First-principles data

wurtzite indium arsenide (P6₃mc) was studied in RPBE, where its lowest Γ-point phonon frequency excluding acoustic modes (imaginary reported as negative) equals 42.25 1/cm. rhombohedral ordered In₁.₅Al₀.₅O₃ (R3) (uniaxial strain ∥ [0001]: -1.6%) was studied in DFT-PBE, where its CBM effective mass equals 0.20 m_e. Within DFT-HSE06, trigonal SiZrCrN₃ (P3m1) is found to have a maximum local spin moment of 2.315 μB. Within DFT-r2SCAN, rhombohedral Ge₂C₃ (R3̄m) (remark: doubtful: it includes the strain energy of another functional's geometry) is found to have a formation energy from the elements of 0.75 eV per atom. orthorhombic Au₃Sb₂Sn (Cmmm) was studied in DFT-PBEsol, where its average DOS within approximately ±0.2 eV of the Fermi level equals 0.456 states/eV per atom. rhombohedral Ti₄CrN₅ (R3̄m) (at 3 GPa) was studied in DFT-PBE, where its lattice parameter along the a axis equals 2.993 Å, its unit-cell edge length c equals 36.05 Å, its mass per unit volume equals 5.583 g cm⁻³, its average nearest-neighbour interatomic distance equals 2.099 Å, its min. Ti–1NN distance equals 2.110 Å and its maximum first-shell bond length around titanium equals 2.122 Å. monoclinic ordered Cd₀.₅Mg₀.₅Se (Cm) was studied in DFT-HSE06, where its calculated band gap equals 2.39 eV. Within r2SCAN+D3(BJ), trigonal selenium (P3₂21) (+2.25% shear, axes [11̄00] and [0001]) (remark: doubtful: it relaxed to a cell whose proportions differ from the given one's by over 8%) is found to have a CBM effective mass of 0.22 m_e. Within DFT-PBE, tetragonal CaZn₅O₆ (P4̄m2) is found to have a mass per unit volume of 4.860 g cm⁻³, an average nearest-neighbour interatomic distance of 2.032 Å, a lattice parameter along the a axis of 3.367 Å, a unit-cell edge length c of 13.95 Å and an avg. NN distance at the Ca site (4 neighbors) of 2.212 Å. orthorhombic HfZrW₂Cr₂ (Imm2) was studied in revTPSS, where its average DOS within approximately ±0.2 eV of the Fermi level equals 0.536 states/eV per atom. tetragonal CoNiAl₂ (P4/mmm) ((100) plane strained biaxially by -1.2%) was studied in EAM (force field), where its lowest Γ-point phonon frequency excluding acoustic modes (imaginary reported as negative) equals 173.4 1/cm. Within DFT-PBEsol, ZrSnS2Se2 (C2) (-3% uniaxial strain along [010]) (remark: doubtful: it relaxed to a cell whose proportions differ from the given one's by over 8%) is found to have a ΔE vs. the undeformed cell of 0.560 meV atom⁻¹ and a uniaxial stress (tension positive) of -0.193 GPa. ZnSnO2 (Imma) (at 2 GPa) was studied in DFT-PBE, where its volume per atom equals 16.8 Å³ per atom. Within DFT-PBE, Sn3Si5 (R3m) (-1% biaxial strain in the (0001) plane) (remark: doubtful) is found to have an average DOS within approximately ±0.2 eV of the Fermi level of 0.026 states/eV per atom. monoclinic Al₂GaP₃ (Cc) ((001) biaxial strain, ε∥ = +3%, ε⊥ = 0) was studied in DFT-PBEsol, where its ΔE vs. the undeformed cell equals 22.51 meV atom⁻¹ and its mean in-plane stress σ∥ (positive = tensile) equals 5.621 GPa. Within DFT-HSE06, Cd4SeTe3 (Cm) (Cm order with 46% unlike pairs) (remark: doubtful: it includes the strain energy of another functional's geometry) is found to have an energy difference ΔE with respect to the Cm arrangement having 42% dissimilar-atom pairs of -2.402 meV atom⁻¹. Within DFT-r2SCAN, orthorhombic La₃FeAl₂O₉ (Cmmm) (remark: doubtful: the run may have ended in a false, metastable or unconverged electronic or spin state) is found to have an average DOS within approximately ±0.4 eV of the Fermi level of 0.146 states/eV per atom, a spin polarization around the Fermi energy of -78.38 % and a maximum local spin moment of 1.580 μB. In2Ga2N3As (Pm) was studied in PET-OMAD-S (machine-learned potential), where its bulk modulus K equals 113 GPa. 1T-SnSe2 (P-3m1) was studied in optB88-vdW (remark: without LO-TO splitting), where its maximum zone-center phonon frequency (no LO-TO splitting) equals 226 1/cm. Within DFT-PBE, cubic nickel (Fm3̄m) is found to have an average DOS within approximately ±0.2 eV of the Fermi level of 1.672 states/eV per atom, an average vF of 2.824 10⁵ m/s, a spin polarization around the Fermi energy of -78.92 % and a maximum local spin moment of 0.677 μB. Experiment gives it an ordered moment of 0.6 μB (for Ni, reduced to saturation at 0 K). rhombohedral LiNbP₂ (R3̄m) was studied in PET-MAD-S 1.6 (machine-learned potential), where its formation energy from the elements equals -0.69 eV per atom. Within r2SCAN+D3(BJ), orthorhombic silicon diselenide (Ibam) (remark: doubtful: it includes the strain energy of another functional's geometry) is found to have a formation energy from the elements of -0.48 eV per atom. In experiments on it, the formation enthalpy is -180 kJ/mol (298 K, thermochemical tables). Within PBEsol+U, trigonal strontium cerate (P3m1) (remark: without LO-TO splitting) is found to have a maximum zone-center phonon frequency (no LO-TO splitting) of 517 1/cm. beta-Sn3N4 (P63/m) was studied in SevenNet-0 (machine-learned potential), where its volume per atom equals 17.4 Å³ per atom. Within rigid-ion Morse (force field), kyanite (Al₂SiO₅) is found to have a volume per atom of 9.1 Å³ per atom. Experiment gives Al2SiO5 (P-1) a volume of 9.14 Å³/atom (diffraction). monoclinic silicon carbide (Cm) was studied in DFT-PBE, where its volume per atom equals 11.1 Å³ per atom. In experiments on SiC (R3m), the volume is 10.33 Å³/atom (diffraction). orthorhombic perovskite barium titanate (uniaxial strain ∥ [001]: +1.5%) was studied in DFT-PBEsol, where its ΔE vs. the undeformed cell equals 1.317 meV atom⁻¹ and its uniaxial stress (tension positive) equals 2.431 GPa. Within DFT-PBEsol, MgS (P63mc) is found to have a lowest Γ-point phonon frequency excluding acoustic modes (imaginary reported as negative) of 59.66 1/cm, an average ε∞ of 4.117, a polarization-averaged long-wavelength refractive index of 2.029 and an optical birefringence (extraordinary minus ordinary) of 0.013. In experiments on MgS (Fm-3m), the refractive index is 2.268 (at 589 nm, 298 K). In experiments on MgS (rock-salt, Fm-3m), the electronic permittivity is 5.11. Within DFT-PBEsol, CoNiCu (C2) (-1.5% biaxial strain in the (010) plane) is found to have an average DOS within approximately ±0.2 eV of the Fermi level of 1.176 states/eV per atom, a spin polarization around the Fermi energy of -72.58 %, a maximum local spin moment of 1.610 μB and a mean in-plane stress σ∥ (positive = tensile) of -6.013 GPa. Within PET-MAD-S 1.6 (machine-learned potential), monoclinic Cd₃ZnS₂Se₂ (Pm) (uniaxial strain ∥ [010]: +1.5%) is found to have a volume per atom of 25.6 Å³ per atom. Within DFT-PBE, monoclinic Ta₂NbAsO₁₀ (Pm) (at 10 GPa) is found to have a lattice parameter along the a axis of 3.835 Å, a unit-cell edge length b of 3.729 Å, a unit-cell edge length c of 12.63 Å, a mass per unit volume of 6.338 g cm⁻³ and an average nearest-neighbour interatomic distance of 1.842 Å. B1 indium nitride (uniaxial ε_[001] = +1.5%, ε⊥ = 0) was studied in MACE-MPA-0 (machine-learned potential) (remark: without LO-TO splitting), where its maximum zone-center phonon frequency (no LO-TO splitting) equals 213 1/cm. When InN (F-43m) is measured, the highest zone-centre phonon is 457 cm⁻¹ (film, Raman scattering).